Calculated properties

Crystal & Space group & System & Method & Remark & Result & observed \\
\hline
monoclinic BaCl$_{2}$HgO$_{2}$Sn & No. 8 & - & DD-r2SCANH & - & computed min. direct gap 4.412 eV & - \\
tetragonal BGa$_{3}$N$_{2}$P$_{2}$ & No. 115 & - & PET-OMAD-S (machine-learned potential) & - & volume per atom 13.3 Å³/atom & - \\
tetragonal HfRuZr$_{4}$ & No. 123 & - & DFT-PBEsol & - & elastic constant C$_{33}$ 147.3 GPa; elastic constant C$_{44}$ 65.64 GPa; Drude plasma energy ħω_p averaged over directions 4.521 eV; in-plane Drude plasma frequency 5.223 eV; c-axis unscreened plasma energy 2.600 eV; direction-averaged ρλ 10.28 10⁻¹⁶ Ω m² & - \\
spinel magnesium orthogermanate & - & uniaxial strain ∥ [001]: -1.5% & DFT-r2SCAN & - & volume per atom 10.0 Å³/atom & unstrained Mg2GeO4 (Fd-3m): volume = 10.01 Å³/atom (diffraction) \\
rhombohedral AgLaLu$_{4}$S$_{8}$ & No. 160 & - & PET-OMat-S (machine-learned potential) & without LO-TO splitting & top zone-centre optical mode 337 cm⁻¹ & - \\
Ga3AlN2P2 & Cm & +1.5% uniaxial strain along [010], other dimensions held & DFT-r2SCAN & - & computed min. direct gap 0.561 eV & - \\
monoclinic titanium(IV) telluride & No. 8 & - & r2SCAN+D3(BJ) & - & density of states within about 0.4 eV of the Fermi energy 0.600 states/eV per atom & - \\
monoclinic CdCs$_{2}$F$_{6}$Rb & No. 12 & - & HISS & - & volume per atom 21.5 Å³/atom & - \\
tetragonal Al$_{2}$Se$_{5}$ & No. 87 & - & DFT-PBEsol & without LO-TO splitting & top zone-centre optical mode 399 cm⁻¹ & - \\
rhombohedral CdIn$_{2}$O$_{6}$Zn$_{2}$ & No. 160 & +1.5% equibiaxial strain in (11-20) & DFT-PBEsol & - & volume per atom 13.6 Å³/atom & - \\
orthorhombic Cu$_{2}$GeS$_{2}$Se$_{2}$Zn & No. 42 & - & DFT-r2SCAN & - & a-axis lattice constant 7.619 angstrom; unit-cell edge length b 7.724 angstrom; unit-cell edge length c 10.92 angstrom; density 5.036 g/cm³; mean NN distance 2.312 angstrom & - \\
MgCd2Sn & P4/mmm & - & DFT-r2SCAN & - & bulk modulus B$_{0}$ 53 GPa & - \\
Ca3Zn3BiAs2H3 & R3 & on the lattice of Ca3Zn3BiSb2H3 & DFT-HSE06 & - & computed energy band gap 1.60 eV & - \\
cubic Mn$_{5}$Sc & No. 216 & - & DFT-r2SCAN & not the ground state; doubtful & formation energy per atom 0.09 eV atom⁻¹ & - \\
cubic GaSiTi$_{6}$ & No. 200 & - & DFT (LDA) & - & computed energy band gap 0.00 eV & - \\
Ba10LaEu & I4/mmm & - & MACE-MPA-0 (machine-learned potential) & - & elastic constant C$_{44}$ 10.54 GPa; Hill-averaged Poisson ratio 0.322; polycrystalline longitudinal sound velocity 2.238 km/s; S-wave velocity of the polycrystalline material 1.146 km/s; Debye temperature derived from elastic moduli 98.89 K & - \\
orthorhombic Cd$_{2}$Mg$_{2}$SeTe$_{3}$ & No. 42 & - & DFT-PBEsol & - & n$_{∞}$ (orientational average) 2.607 & - \\
monoclinic O$_{8}$PbSi$_{2}$Sn & No. 10 & - & SOGGA & - & volume per atom 10.3 Å³/atom & - \\
trigonal AlGaInP$_{3}$ & No. 156 & +0.5% equibiaxial strain in (0001) & DFT-r2SCAN & without LO-TO splitting & top zone-centre optical mode 440 cm⁻¹ & - \\
Ta3In & Pm-3n & - & DFT (LDA) & - & density of states within about 0.2 eV of the Fermi energy 1.440 states/eV per atom & - \\
tetragonal BaN$_{2}$Ti & No. 129 & - & DFT-PBEsol & - & formation energy per atom -1.42 eV atom⁻¹ & - \\
HfTiSi4C6 & Cm & - & HISS & - & m$_{e}$* 0.36 mₑ & - \\
rhombohedral AuBaGaSr & No. 160 & - & DFT (LDA) & - & volume per atom 34.7 Å³/atom & - \\
rhombohedral Ag$_{2}$CsF$_{6}$Rh & No. 148 & uniaxial strain ∥ [11-20]: -0.8% & DFT-PBEsol & without LO-TO splitting & top zone-centre optical mode 499 cm⁻¹ & - \\
MgWRh2 & P4/mmm & - & PET-OMat-S (machine-learned potential) & without LO-TO splitting & top zone-centre optical mode 293 cm⁻¹ & - \\
MgPbBr4 & P2/m & - & HSE06+D3(BJ) & - & volume per atom 29.8 Å³/atom & - \\
delafossite ScCuO2 & R-3m & -3.6% uniaxial strain along [0001] & DFT-r2SCAN & - & E$_{strained}$ − E$_{unstrained}$ 16.97 meV per atom; tension-positive uniaxial stress -11.47 GPa & - \\
orthorhombic GePb$_{5}$Sn$_{2}$ & No. 35 & +2% equibiaxial strain in (001) & AM05 & - & volume per atom 38.0 Å³/atom & - \\
cubic IrMo$_{2}$Ti & No. 216 & - & DFT-PBEsol & without LO-TO splitting & top zone-centre optical mode 237 cm⁻¹ & - \\
AgCo2BO4 & I-42m & - & DFT-PBEsol & not the ground state & softest optical mode frequency at q = 0 (negative if unstable) 89.83 cm⁻¹ & - \\
BaZnTe2O7 & Ama2 & - & DFT-r2SCAN & - & computed energy band gap 2.44 eV & - \\
tetragonal Br$_{6}$InSeTl & No. 82 & - & DFT-r2SCAN & doubtful: two programs disagree under PBEsol & reciprocal of the direction-averaged inverse hole effective mass 1.530 mₑ & - \\